NaCl-type PaN by r2SCAN → volume 15.1 Å³/atom
LaPd3S4 (Pm-3n) by r2SCAN → volume 19.4 Å³/atom
CaTi4O8 (P-1) by r²SCAN+U → volume 13.3 Å³/atom
takedaite (Ca3(BO3)2) by r2SCAN → volume 11.5 Å³/atom; vs observed: volume 11.59 Å³/atom (diffraction)
Zn0.125Mg0.875GeAs2 (I-42d), disordered solid solution by r2SCAN → volume 24.4 Å³/atom
Sc2SbS (Pnma) by r2SCAN → volume 22.1 Å³/atom
SiTe (R-3m) by r²SCAN+rVV10 → volume 25.8 Å³/atom
Cu0.625Ag0.375AlSe2 (I-42d), random alloy by r2SCAN → volume 22.7 Å³/atom
Nb3In0.75Bi0.25 (Pm-3n), random alloy by r2SCAN → volume 18.9 Å³/atom
Lu1.25Gd0.75O3 (Ia-3), random alloy by r2SCAN → volume 14.6 Å³/atom
Ge0.938Zn0.062Se (Pnma), disordered solid solution by r²SCAN+rVV10 → volume 23.9 Å³/atom
MnI2F (P-1) by r²SCAN+U+rVV10 → volume 30.7 Å³/atom
GdTi0.75Sc0.25O3 (Pnma), random alloy by r²SCAN+U → volume 12.0 Å³/atom
In0.25Gd1.75O3 (Ia-3), random alloy by r2SCAN → volume 15.4 Å³/atom
SrPt3P (P4/nmm) by r2SCAN → volume 18.4 Å³/atom
Ag0.5Cu0.5AlO2 (R-3m), disordered solid solution by r2SCAN → volume 10.4 Å³/atom